the (100) V<sub>5</sub>Ru<sub>2</sub> surface (space group C2/m) (4.6 Å slab) was studied in HSE06 hybrid DFT, where its electron work function equals 4.10 eV.
Within mTASK, the (100) beta-platinum dioxide surface (11.2 Å slab) is found to have an electron work function of 6.54 eV.
Within DFT (PBEsol), the (110) MgHfPtZn surface (space group F-43m) (4.5 Å slab) is found to have an electron work function of 4.14 eV.
The (11-20) surface of PdSe (space group R3m) (15.9 Å film) was studied in rMS-RPBEl, where its electron work function equals 4.95 eV.
A sheet of 4H(a)-tantalum diselenide (4 layers thick) was studied in r²SCAN+rVV10 (remark: doubtful: the cells may differ in a second way, such as a distortion that only some of them made, so their differences needn't come from the stated change), where its electron work function equals 5.61 eV. Measurements on TaSe2 (P63/mmc) find a work function of 5.5 eV (film, 4 layers, in-situ ultraviolet photoemission).
Within MS1, the (111) Hf<sub>2</sub>Ru<sub>6</sub>C surface (space group Fm-3m) (18.3 Å slab) is found to have an electron work function of 4.66 eV.
A (100) film of SrAu2Al2 (about 9 Å thick (on the ordered crystal's own axes), with In for the outermost Al) was studied in GAM, where its electron work function equals 3.78 eV.
Within r²SCAN+rVV10, the (010) Y<sub>3</sub>Sc<sub>7</sub> surface (space group C2/m) (7.0 Å slab) is found to have an electron work function of 3.01 eV.
Within HSE06 hybrid DFT, the (101) Mg<sub>2</sub>Rh<sub>3</sub>In surface (space group P4/mmm) (11.9 Å slab) is found to have an electron work function of 3.79 eV.
Within DFT (PBEsol), the (311) surface of L12 Pt3In (space group Pm-3m) (7.2 Å film) is found to have an electron work function of 4.99 eV.
Within r²SCAN+SOC, the (11-20) Ti<sub>4</sub>BiN<sub>2</sub>S surface (space group P-6m2) (8.0 Å slab) is found to have an electron work function of 3.78 eV.
the (10-10) MgZn2-type GdOs<sub>2</sub> surface (9.1 Å slab) was studied in DFT (PBEsol), where its electron work function equals 3.11 eV.
the (100) Pd<sub>8</sub>Au surface (space group I4/mmm) (16.5 Å slab) was studied in DFT (PBEsol), where its electron work function equals 4.93 eV.
Within SCAN+rVV10, the (10-10) Ca<sub>2</sub>CuAl<sub>3</sub> surface (space group P6<sub>3</sub>/mmc) (14.5 Å slab) is found to have an electron work function of 3.00 eV.
A (001) film of Ag<sub>4</sub>SnSe<sub>5</sub> (about 8 Å thick, with titanium in place of the outermost tin) was studied in r2SCAN meta-GGA, where its electron work function equals 5.89 eV.
the (11-20) PtAgCu<sub>5</sub>Al surface (space group R3m) (4.2 Å slab) was studied in r2SCAN meta-GGA, where its electron work function equals 4.62 eV.